Calculated properties

r²SCAN+rVV10 predicts that C6 Sr2 Th1 (C2/c) has a ΔEf of -0.2 eV/atom.
r2SCAN predicts that Cu2 Li1 P2 Y1 (P-3m1) has an atomic volume of 15 Å^3/atom.
PBE predicts that Li3 Pt2 (R-3m) has a ΔEf of -0.5 eV/atom.
r2SCAN predicts that Ag7Sb (Pmmn) has an atomic volume of 18 Å^3/atom.
r²SCAN+rVV10 gives a (01-12)-oriented Bi2 O3 surface (P-3m1) a surface energy of 0.4 J m⁻².
r2SCAN predicts that the (201) surface of Mg2Au (Pnma) has a WF of 3.7 eV.
As measured, Co1 P2 (P21/c) has a density of 5.08 g/cm³ (monoclinic, 300 K). r2SCAN predicts that Co1 P2 (P21/c) has a density ρ of 5.17 g cm⁻³, a decomposition energy (negative if stable) of -10 meV atom⁻¹ and an atomization energy per atom of 4.35 eV/atom.
DD-RSH-CAM with spin-orbit coupling gives SrBNCl2 (P3m1) a computed smallest vertical gap relative to the band gap Eg, both from DD-RSH-CAM of 0.96 eV.
As measured, ZrP (Fm-3m) has a volume of 18.30 Å³/atom (diffraction). r2SCAN predicts that NaCl-type ZrP has an atomic volume of 19 Å^3/atom.
r2SCAN gives the (001) surface of Ge-containing Si at −1% strain and a relative Cl chemical potential of −0.005 eV a surface energy per unit area of 0.377 J m⁻², a distance from a phase boundary of 0.98 eV and a ΔE (segregation) of -0.0330 eV.
RPBE gives a (001)-oriented Ge2 Nd1 Ni1 Ru1 surface (P4/nmm) a ΔE‡(CO* dissociation, RPBE) of 1.69 eV, a dissociative adsorption barrier of gas-phase CO (RPBE) of 1.20 eV, a dissociative chemisorption energy of CO with fragments on neighbouring sites at the RPBE level of 0.25 eV, a transition-state energy ETS for dissociative adsorption of CO with the RPBE functional of 1.20 eV and a RPBE molecular adsorption energy of CO of -0.49 eV.
VASP (PBE+U) gives Ag(100)|MgO|NiO|NiO at +2% strain a work function W of 3.68 eV, an ordering energy E_ord of 44.3 meV and a work per unit area to separate the interface into two free surfaces of 0.389 J m⁻².
HSE06 predicts that CaMg2Sb2 (P-3m1) has a computed bandgap energy of 1.3 eV.
r2SCAN gives F4 K1 Tb1 (I41/amd) a ΔEf of -4.0 eV/atom.
HSE (33% exact exchange) with PBEsol spin-orbit shift predicts that zinc-doped GaSb with a dopant concentration of 10^19.95 cm⁻³, grown at 700 °C and anion share 0.9 has an acceptor ionization energy of 0.0106 eV.
When Cu2 Si2 U1 (I4/mmm) is measured, the volume is 15.75 Å³/atom (diffraction). r2SCAN predicts that Cu2 Si2 U1 (I4/mmm) has an atomic volume of 16 Å^3/atom.
r2SCAN predicts that Ca2 Cl1 N1 (R-3m) has a magnetic moment of 0.0 μB per atom.
PBE gives Co1 La1 Si1 (P4/nmm) an atomic volume of 20 Å^3/atom.
DD-r²SCANH with spin-orbit coupling predicts that F4 Ga1 Tl1 (Cmcm) has an excess of the smallest direct bandgap over the fundamental bandgap at the DD-r2SCANH level of 0.04 eV.
HSE06 predicts that Br3 Na7 O2 (I4/mmm) has a computed bandgap energy of 3.4 eV.
r²SCAN+rVV10 gives Ga5 Ge3 Te4 (Pmn21) an energy per unit area required to peel a layer from the bulk of 18.4 meV Å⁻² and an exfoliation energy E_exf (dispersion term omitted) of 4.9 meV Å⁻².
r2SCAN predicts that TaSiSe (P4/nmm) has a magnetic moment of 0.0 μB per atom.
r2SCAN gives Al1 Be4 Ni1 (R-3m) a magnetic moment of 0.0 μB per atom.
r²SCAN+rVV10 gives Co1 Sb1 Te1 (P21/c) an atomic volume of 21 Å^3/atom.